With r2SCAN+rVV10, we obtain for LiZn₄P₃ (R3m, No. 160) (remark: without LO-TO splitting) a highest zone-center phonon of 357 cm⁻¹.
With r2SCAN+rVV10, we obtain for HgZn₂S₃ (P6₁, No. 169) (remark: without LO-TO splitting) a highest zone-center phonon of 335 cm⁻¹.
With r2SCAN+rVV10, we obtain for BaCd₂I₂Br₄ (I4/mmm, No. 139) (remark: without LO-TO splitting) a highest zone-center phonon of 190 cm⁻¹.
In the lab, Mg2SiO4 (Fd-3m) shows a highest zone-centre phonon of 834 cm⁻¹ (Raman). With DFT-r2SCAN, we obtain for magnesium orthosilicate (Mg₂SiO₄) (P3̄m1, No. 164) (remark: without LO-TO splitting) a highest zone-center phonon of 982 cm⁻¹.
With DFT-r2SCAN, we obtain for ThNBr (P4/nmm) (remark: relaxed again to a c axis 8% longer than its try's; without LO-TO splitting) a highest zone-center phonon of 581 cm⁻¹.
Calculations on SiTeO₄ (Pnma, No. 62) with DFT-HSE06 (remark: without LO-TO splitting) yield a highest zone-center phonon of 1040 cm⁻¹.
Calculations on Ba₃Sr₂CaO₆ (Pmm2, No. 25) with DFT-r2SCAN (remark: without LO-TO splitting) yield a highest zone-center phonon of 507 cm⁻¹.
With DFT-r2SCAN, we obtain for KNa₂B₃O₆ (P2₁/c, No. 14) (remark: without LO-TO splitting) a highest zone-center phonon of 1566 cm⁻¹.
With DFT-PBEsol, we obtain for sodium orthoborate (Na₃BO₃) (Cmc2₁, No. 36) (remark: without LO-TO splitting) a highest zone-center phonon of 1242 cm⁻¹.
With r2SCAN+D4, we obtain for Te6O11Cl2 (P21) (remark: without LO-TO splitting) a highest zone-center phonon of 813 cm⁻¹.
With DFT-r2SCAN, we obtain for Sr6MgH12Br2 (P-3) (remark: without LO-TO splitting) a highest zone-center phonon of 1116 cm⁻¹.
With DFT-r2SCAN, we obtain for lead bismuth oxyiodide (PbBiO₂I) (I4mm, No. 107) (remark: without LO-TO splitting) a highest zone-center phonon of 409 cm⁻¹.
With r2SCAN+rVV10, we obtain for Tc₆Sn₂Sb₃As₉ (C2, No. 5) (remark: without LO-TO splitting) a highest zone-center phonon of 308 cm⁻¹.
With r2SCAN+D4, we obtain for Ge₂TeI₂ (R3̄m, No. 166) (remark: without LO-TO splitting) a highest zone-center phonon of 177 cm⁻¹.
In the lab, HfSiO4 (I41/amd) shows a highest zone-centre phonon of 1018 cm⁻¹ (Raman spectroscopy). Calculations on zircon-type hafnium silicate with DFT-HSE06 (remark: without LO-TO splitting) yield a highest zone-center phonon of 1030 cm⁻¹.
Calculations on NiSiS (Pca2₁, No. 29) with DFT-r2SCAN (remark: without LO-TO splitting) yield a highest zone-center phonon of 456 cm⁻¹.
Calculations on RbNbB₂O₆ (Cc, No. 9) with DFT-r2SCAN (remark: without LO-TO splitting) yield a highest zone-center phonon of 1432 cm⁻¹.
Calculations on BiSbSe₂S (Pnma, No. 62) with r2SCAN+rVV10 (remark: without LO-TO splitting) yield a highest zone-center phonon of 315 cm⁻¹.
With r2SCAN+rVV10, we obtain for Na₄Al₃Si₃O₁₂Cl (P4̄3n, No. 218) (remark: without LO-TO splitting) a highest zone-center phonon of 1080 cm⁻¹.
Calculations on thallium hexachlorostannate (Tl₂SnCl₆) (Fm3̄m, No. 225) with r2SCAN+rVV10 (remark: without LO-TO splitting) yield a highest zone-center phonon of 320 cm⁻¹.
Calculations on RbAuP (Cmce, No. 64) with DFT-r2SCAN (remark: without LO-TO splitting) yield a highest zone-center phonon of 415 cm⁻¹.
With DFT-r2SCAN, we obtain for KIO3 (R3) (remark: without LO-TO splitting) a highest zone-center phonon of 797 cm⁻¹.
Calculations on Na5(HPO4)(PO4) (Cm) with DFT-r2SCAN (remark: without LO-TO splitting) yield a highest zone-center phonon of 3434 cm⁻¹.
Calculations on CsNaS (P4/nmm, No. 129) with r2SCAN+rVV10 (remark: without LO-TO splitting) yield a highest zone-center phonon of 223 cm⁻¹.